Computed values

compound  space group  case  functional  remark  result  experiment
TiNiCoAl  P4mm, tetragonal  -  rSCAN  -  calculated band gap 0.0 eV  -
body-centered tetragonal ZnO  -  -  DFT-PBEsol  -  volume per atom 12 A^3/atom  ZnO (P63mc): volume 11.90 Å³/atom (293 K, diffraction)
NiAl2  P-3m1, trigonal  -  DFT-r2SCAN  -  volume per atom 13 A^3/atom  -
In8TeSSe6  R3m, rhombohedral  biaxial ε∥ = -1%, (0001) plane  PBE+D3(BJ)  -  hole eff. mass (directional harmonic avg.) 0.168 m0; strain energy per atom 1.399 meV atom⁻¹; average in-plane normal stress (+ tensile, − compressive) -0.766 GPa  -
ordered Zr0.5Ti0.5S2  P2_12_12, orthorhombic  -  r2SCAN+rVV10  -  E_form -1.6 eV/atom  -
TiNiSi  F-43m, cubic  -  DFT-PBEsol  without LO-TO splitting  top zone-centre optical mode 343 cm^-1  -
Cd4HgTe5  Imm2  +1% uniaxial strain along [100]  DFT-PBEsol  doubtful: the gap is so narrow that the bands may be inverted  CBM effective mass 0.03 m0  -
PbSn  P63/mmc  -  DFT-r2SCAN  -  volume per atom 32 A^3/atom  -
ordered Ta0.8Nb0.2C  R-3m, rhombohedral  uniaxial ε_[0001] = -3%, ε⊥ = 0  TPSS  -  DOS near EF (about ±0.2 eV) 0.343 states/eV per atom  -
SnSi6Ge7  R3m, rhombohedral  +1% uniaxial deformation along [0001]  DFT-PBEsol  -  strain energy per atom 0.963 meV atom⁻¹; uniaxial stress (+ tensile, − compressive) 1.477 GPa  -
wurtzite GaN  P6_3mc, hexagonal  -  DFT-PBE  -  volume per atom 12 A^3/atom  volume 11.52 Å³/atom (diffraction)
SnSe2  -  2D form  DFT (LDA)  -  calculated band gap 0.7 eV  -
Sr2BiNbO6  I4/m, tetragonal  -  DFT-PBE  -  hole eff. mass (directional harmonic avg.) 0.449 m0  -
WMoTe4  -  sheet  HSE06@PBE  -  calculated band gap 1.5 eV  -
ScGe2SbTe5  P3m1, trigonal  +1% uniaxial deformation along [1-100]  GLLB-SC  -  calculated band gap 0.7 eV  -
Ti4VCN4  Immm, orthorhombic  biaxial ε∥ = -1.5%, (001) plane  DFT-r2SCAN  -  volume per atom 9 A^3/atom  -
ZnWO4  C2/c, monoclinic  -  rVV10  doubtful  unit-cell edge length b 12.69 angstrom  -
Lu2ScInN4  I-4m2, tetragonal  -  DFT-r2SCAN  -  volume per atom 13 A^3/atom  -
Pb6SeS2Te3  P31m  -  DFT-PBEsol  -  density 6.460 g/cc; avg. NN distance rNN 2.916 angstrom; lattice parameter a 9.056 angstrom; cell length c 6.403 angstrom; mean Pb-site bond distance (CN = 4) 3.014 angstrom  -
ordered Si0.5Ge0.5  Pmma, orthorhombic  under 3 GPa pressure  GFN1-xTB (tight binding)  without LO-TO splitting  top zone-centre optical mode 464 cm^-1  Si0.5Ge0.5 (diamond-type random alloy, Fd-3m): highest zone-centre phonon 490 cm⁻¹ (film, 300 K, Raman scattering)
Co3NiFe4  Im-3m, cubic  -3% uniaxial deformation along [001]  DFT-PBE  -  density 8.303 g/cc; avg. NN distance rNN 2.462 angstrom; minimum first-shell distance around Co 2.462 angstrom; longest Co bond length in the first coordination shell 2.462 angstrom; average transverse strain 1.319 %  -
L11 NiCu  -  -  LAK  -  E_form 0.1 eV/atom  -
Tm4CdHgS8  F-43m, cubic  -  TPSS  -  maximum atom-resolved spin moment 1.690 μ_B  -
SiC7  P-43m, cubic  -  MEAM (force field)  -  volume per atom 6 A^3/atom  -
Co2PtAl2  I4/mmm  -  DFT-PBE  -  magnetic moment per atom 0.5 μB/atom  -
MgZnO2  R3m  -  rigid-ion Morse (force field)  -  volume per atom 12 A^3/atom  -
W2ZrC3  P-3m1, trigonal  lattice parameters set to Hf2ZrC3 values  DFT-PBE  -  calculated band gap 0.0 eV  -
BaSrZr2O6  P4/mmm  -  DFT-PBEsol  doubtful  hole eff. mass (directional harmonic avg.) 1.214 m0  -
LaSbO3  P21/m  -  RPBE  -  calculated band gap 2.1 eV  -
B3Al2Sb5  I-4m2  -1% biaxial strain in the (001) plane  DFT-PBE  -  lattice parameter a 3.926 angstrom; cell length c 29.21 angstrom; density 5.127 g/cc; avg. NN distance rNN 2.398 angstrom; minimum first-shell distance around Al 2.617 angstrom; longest Al bond length in the first coordination shell 2.617 angstrom  -
InAl3P2As2  Pmm2  at 1 GPa  DFT-r2SCAN  -  volume per atom 23 A^3/atom  -
Pb3HfNb2O9  Cmmm, orthorhombic  -  MACE-MPA-0 (machine-learned potential)  -  lowest optical phonon frequency at Γ (imaginary shown as negative) -60.07 cm^-1  -